First-principles data

Within r2SCAN, LiWO<sub>3</sub> in No. 161 is found to have an atomic volume of 10.4 Å^3/atom.
LiBeB3N4 in R3m was studied in r2SCANh, where its atomic volume equals 8.8 Å^3/atom.
As measured, LaSe (Fm-3m) has a volume of 27.65 Å³/atom (diffraction). rock-salt lanthanum monoselenide was studied in PBE, where its atomic volume equals 28.4 Å^3/atom.
Within PBE, MgPt<sub>2</sub>Cu in No. 225 is found to have an atomic volume of 14.7 Å^3/atom.
Ca5YIr2 in P2/c was studied in r2SCAN, where its atomic volume equals 29.8 Å^3/atom.
Within r2SCAN, CoNi4Al8 in R-3m is found to have an atomic volume of 13.8 Å^3/atom.
Within r2SCAN, Ta<sub>2</sub>OsAl in No. 225 is found to have an atomic volume of 16.1 Å^3/atom.
Li2CaSn in P63/mmc was studied in PBE, where its atomic volume equals 25.9 Å^3/atom.
Within PBE, Ba<sub>2</sub>HgBi<sub>2</sub> in No. 72 is found to have an atomic volume of 40.9 Å^3/atom.
Within r2SCAN+D4, N<sub>2</sub>H<sub>2</sub>S<sub>3</sub>Cl<sub>4</sub> in No. 5 is found to have an atomic volume of 22.2 Å^3/atom.
As measured, Nb2O5 (I4/mmm) has a volume of 14.29 Å³/atom (diffraction). Within r2SCAN+rVV10, M-Nb2O5 in I4/mmm is found to have an atomic volume of 14.1 Å^3/atom.
KSi<sub>2</sub>O<sub>4</sub>I in No. 11 was studied in r2SCAN+rVV10, where its atomic volume equals 21.3 Å^3/atom.